DFT results

compound	symmetry	case	method	computed direct band gap [eV]	experimental value
hexagonal La2O2S	-	-	GGA-PBEsol	3.170	-
MgZnO2	#115	+0.8% isotropic strain within the (100) plane	HSE06@PBE	3.669	MgZnO2 (alloy, P63mc): band gap 4.5 eV (film)
CsLaS2	#166	-	GGA-PBEsol	2.495	-
KSe3Br	R3m	-	SCAN	1.384	-